HSE06 hybrid DFT predicts that Sc$_{2}$LuRb$_{3}$Po$_{6}$ (space group C2/m) has a mean distance from Sc to its 6 nearest neighbours of 3.055 Å and a mean distance from Lu to its 6 nearest neighbours of 3.133 Å. rigid-ion Morse (force field) predicts that Ba2Sr4TiO8 (space group I4/mmm) has an elastic Debye temperature of 351.9 K. HSE12 predicts that Br-site Se in rubidium lead bromide (Rb$_{4}$PbBr$_{6}$) (space group R-3c) (8.33% Se) has a calculated widest gap near the Fermi level of 3.076 eV, a calculated gap between filled and empty levels of 1.555 eV, a net spin moment of the cell of 1 μB and a largest spin moment on one atom of 0.471 μB. PET-MAD-S 1.6+D3(BJ) (machine-learned potential) gives CdZn2SSe2 (space group I-4m2) a shear modulus (Hill average) of 23.76 GPa, a Young's modulus (Hill average) of 63.29 GPa, an elastic constant C11 of 100.7 GPa, an elastic constant C12 of 31.98 GPa, an elastic constant C13 of 53.17 GPa and an elastic constant C33 of 86.34 GPa. r2SCAN meta-GGA gives the (100) face of beryllium zinc telluride (BeZn$_{3}$Te$_{4}$) (space group I-42m) (14.9 Å film) an electron affinity of 4.37 eV. HSE06 hybrid DFT gives the (100) surface of VCoGe (space group Pnma) (8.9 Å film) a density of states within about 0.2 eV of the Fermi level of 0.344 states/eV per atom. r²SCAN+rVV10 predicts that Cu-site Ni in CrCuSr$_{2}$O$_{3}$S (space group P4/nmm) (25% Ni) has a net spin moment of the cell of 13 μB and a largest spin moment on one atom of 2.433 μB. HSE06 hybrid DFT predicts that Bi-site Sb in LaNiBi intermetallic (space group P6$_{3}$/mmc) (1 in 12) (remark: doubtful: it includes the strain energy of another functional's geometry) has a substitution energy of -0.77 eV. GGA-PBEsol gives Fe$_{5}$Co$_{2}$Ni intermetallic (space group I4/mmm) a density of states within about 0.4 eV of the Fermi level of 0.891 states/eV per atom, a spin polarisation near the Fermi level of -53.08 % and a largest spin moment on one atom of 2.697 μB. r2SCAN meta-GGA predicts that niobium zirconium vanadium boride (Nb$_{2}$ZrVB$_{3}$) (space group Cm) has a mean distance from V to its 4 nearest neighbours of 2.156 Å and a mean distance from Zr to its 4 nearest neighbours of 2.378 Å. HSE06 hybrid DFT gives the (100) face of Cu$_{5}$GaAl$_{2}$ intermetallic (space group I4/mmm) (4.2 Å film) a calculated band gap of 0.00 eV. r²SCAN+rVV10 predicts that vanadium tungsten cobalt germanide (VW$_{3}$Co$_{4}$Ge$_{4}$) (space group Pm) has a density of states within about 0.4 eV of the Fermi level of 0.662 states/eV per atom and an energy of mixing from VCoGe and WCoGe in the Pnma structure of -7.998 meV/atom. SevenNet-0 (machine-learned potential) gives Cu$_{2}$GeSe$_{3}$ (space group Cm) a volume of 22.2 Å³ per atom. Experimentally, Cu2GeSe3 (Cc) has a volume of 21.48 Å³/atom (293 K, diffraction). HSEsol predicts that the (100) surface of Cs2SnCl4Br2 (space group I4/mmm) (3.8 Å film) has an electron affinity of 3.65 eV. GGA-PBEsol predicts that the (010) face of Mo$_{3}$Ag intermetallic (space group Cmmm) (8.7 Å film) has a density of states within about 0.2 eV of the Fermi level of 0.846 states/eV per atom. r²SCAN+D3(BJ) gives a 2D sheet of Bi$_{5}$SbS$_{3}$Te$_{6}$ (space group Cm) (1 layer) a cleavage energy of 0.29 J/m². DFT-LDA predicts that N-site C in zirconium titanium nitride (ZrTiN) (space group Pmmn) (1 in 8) (remark: doubtful: it includes the strain energy of another functional's geometry) has a substitution energy of 2.62 eV. GGA-PBEsol gives Ba-site Gd (site 1 of 2) in barium titanium oxide (BaTiO$_{3}$) (space group C222$_{1}$) (1 in 6) a substitution energy of 0.06 eV. GGA-PBEsol predicts that a neutral vacant As site (site 1 of 5) in Al$_{2}$Ga$_{4}$As$_{5}$Sb (space group P1) (24-atom cell, from the pure elements) has a formation energy of 2.62 eV. r2SCAN meta-GGA gives the neutral Cl self-interstitial in silver thallium chromium chloride (AgTl$_{2}$CrCl$_{6}$) (space group C2/m) (30-atom cell) a largest shift of a host atom of 3.432 Å. EAM (force field) gives Ti$_{2}$Co$_{3}$NiAl$_{10}$ intermetallic (space group Amm2) (remark: doubtful: it relaxed to a cell whose proportions differ from the given one's by over 8%) a volume of 15.4 Å³ per atom. BEEF-vdW predicts that the neutral F self-interstitial in IrCs$_{2}$FCl$_{5}$ (space group I4mm) (36-atom cell) has a density of states within about 0.4 eV of the Fermi level of 0.548 states/eV per atom, a spin polarisation near the Fermi level of -38.11 %, a net spin moment of the cell of 2.996 μB and a largest spin moment on one atom of 0.696 μB. HISS predicts that the (11-20) face of indium nickel oxide (InNiO$_{3}$) (space group R3c) (7.8 Å film) has a calculated band gap of 1.56 eV. TM gives a neutral Ba vacancy in Ba2Au3 (space group R-3m) (35-atom cell, Au-rich) (remark: doubtful: it includes the strain energy of another functional's geometry) a formation energy of 2.09 eV. HSE06 hybrid DFT predicts that the (11-20) face of potassium copper telluride (KCuTe) (space group P-6m2) (11.0 Å film) has a calculated band gap of 2.11 eV. r2SCAN meta-GGA predicts that Zn-site Fe in cadmium zinc oxide (CdZn$_{2}$O$_{3}$) (space group I-4m2) (1 in 10) has a lattice constant a of 3.313 Å, a lattice constant c of 14.44 Å, a mean distance from the doped site to its 4 nearest neighbours of 1.904 Å and a change in volume per atom of 0.549 %. PET-OMAD-S (machine-learned potential) gives a neutral Mo vacancy (next to 12 Al) in Mo2PtAl9 (space group R3) (48-atom cell, from the pure elements) a formation energy of 3.26 eV. PET-MAD-S 1.6 (machine-learned potential) gives hafnium silver germanide (HfAgGe$_{2}$) (space group P4/nmm) a lowest optical phonon at the zone centre (negative if imaginary) of 41.57 cm⁻¹. r2SCAN meta-GGA predicts that Sr4PdAu3Zn4 (space group Pm) has a formation energy of -0.60 eV per atom. N12 predicts that the (100) surface plane of Ru2Si2U (space group No. 139) (8.2 Å film) (remark: not the ground state) has a magnetic moment of 0.39 μB per atom. optB88-vdW gives Ru2Pd2SbAs (space group P-4m2) a density of states within about 0.4 eV of the Fermi level of 0.634 states/eV per atom. PET-MAD-S 1.6+D3(BJ) (machine-learned potential) predicts that Te$_{2}$PtS$_{6}$ (space group C2/m) has a formation energy of -0.18 eV per atom.